## Cl2CsFHg in I4/mcm, no. 140
r²SCAN+rVV10 results
V/N: 26.3 Å3/atom

## Tl2Cd2Te3 in P-4m2
r²SCAN results
net spin moment: 0.00 Bohr magnetons per atom

## FeMnO6Sm2 in P2_1/c, no. 14
r²SCAN results
maximum spin polarization of the current over all directions: 0.0 %
maximal altermagnetic spin-splitting energy: 0.00 eV
mean altermagnetic spin-splitting energy ⟨ΔE⟩: 0.000 eV
altermagnetic (AM) stabilisation energy ΔE = min(E_non-AM) − min(EAM): -15.9 meV per magnetic atom

## chalcopyrite CuGaS2
an optimally tuned hybrid (PBE-based, with a spin-orbit correction) results
calculated smallest vertical gap minus fundamental gap at the optimally tuned hybrid level: 0.00 eV

## ordered Cs0.5K0.5SnF3 in Fm-3m, no. 225
r²SCAN results
shear modulus of elasticity: 16 GPa
Young modulus: 43 GPa

## LiCoCrO3 in C2/m
r²SCAN+U results
V/N: 9.0 Å3/atom

## ClF6O2Sb in P2/c, no. 13
r²SCAN+rVV10 results
ρ: 3.62 g/cm³
energy above the lowest-energy combination of other phases: -25 meV/atom
cohesive energy per atom: 3.17 eV per atom

## H3N5W3 in R3m, no. 160
r²SCAN results
ρ: 10.36 g/cm³
cohesive energy per atom: 5.45 eV per atom
density of states at the Fermi level: 0.07 per eV per atom

## FeSe5Sr4 in C2/m, no. 12
r²SCAN results
calculated band gap: 0.20 eV

## SrMn3O4 in I-42m
r²SCAN+U results
remark: the magnetic order is undecided
highest magnetic moment on any atom: 4.00 Bohr magnetons
μ0M: 0.00 T
energy by which FM order is favored over the best competing order: -95 meV per magnetic atom

## Ba2O6PaPu in Fm-3m, no. 225
r²SCAN results
V/N: 17.9 Å3/atom

## double perovskite Ba2MnMoO6 in Fm-3m
r²SCAN+U results
V/N: 13.8 Å3/atom
experiment: volume = 13.62 Å³/atom (diffraction)

## Mg2N3Ta in Imm2, no. 44
PBE results
ρ: 7.06 g/cm³
energy above the lowest-energy combination of other phases: 25 meV/atom
cohesive energy per atom: 5.56 eV per atom

## BaBiSbZn in I4/mmm, no. 139
r²SCAN with spin-orbit coupling results
energy gap at the r²SCAN level with spin–orbit interaction: 0.00 eV

## RuSiTi in Ima2, no. 46
PBE results
net spin moment: 0.00 Bohr magnetons per atom

## CaNO2Ta in Pna2_1, no. 33
r²SCAN+rVV10 results
V/N: 12.2 Å3/atom

## CdCsSe3Y in R3m, no. 160
r²SCAN results
heat of formation: -1.59 eV per atom

## BIr3Sc3Si2 in P-62m, no. 189
r²SCAN results
ρ: 9.79 g/cm³
energy above the lowest-energy combination of other phases: 116 meV/atom
cohesive energy per atom: 6.47 eV per atom
density of states at the Fermi level: 0.30 per eV per atom

## BaMg2O7Si2 in C2/c, no. 15
r²SCAN results
electronic contribution to the dielectric constant from r2SCAN: 2.72

## F6LiRb2Y in Fm-3m, no. 225
DD-r²SCANH with spin-orbit coupling results
lowest direct band-to-band transition energy minus band gap in DD-r2SCANH: 0.00 eV

## I6Rb2Sn in Fm-3m, no. 225
HSEsol results
net spin moment: 0.00 Bohr magnetons per atom

## B2CoNi in Pmn2_1, no. 31
r²SCAN results
V/N: 7.8 Å3/atom

## tetragonal antiperovskite ClHLi2O
r²SCAN+D4 results
V/N: 11.3 Å3/atom

## orthorhombic LaO3Y in Pnma, no. 62
HSE06 results
calculated band gap: 6.32 eV

## LiYTe2 in Fd-3m
r²SCAN results
ρ: 5.02 g/cm³
energy above the lowest-energy combination of other phases: -29 meV/atom
cohesive energy per atom: 4.10 eV per atom

## Gd3Mg2Na3S8 in C2, no. 5
PBE results
net spin moment: 0.44 Bohr magnetons per atom

## Ba2InO6Re in Fm-3m, no. 225
r²SCAN results
V/N: 14.0 Å3/atom

## B2IrNb5 in I4/mcm, no. 140
PBE results
V/N: 14.7 Å3/atom

## LuAgF4 in I4/mcm, gap: HSE06, wavelength: 589, thickness: 500
r²SCAN with independent particles and HSE06's gap, where absorption reaches 1 per μm results
remark: by direct transitions alone, 1.25 eV above the indirect gap
photon energy at α = 1 × 10⁴ cm⁻¹: 5.46 eV

## Ce2Mn2Co15 in R-3m
r²SCAN results
ρ: 8.58 g/cm³
cohesive energy per atom: 4.56 eV per atom
density of states at the Fermi level: 0.76 per eV per atom

## As2CaPd3 in P6/mmm, no. 191
r²SCAN+rVV10 results
V/N: 18.4 Å3/atom

## BiBr3La2O3 in P2_1/m, no. 11
r²SCAN results
net spin moment: 0.00 Bohr magnetons per atom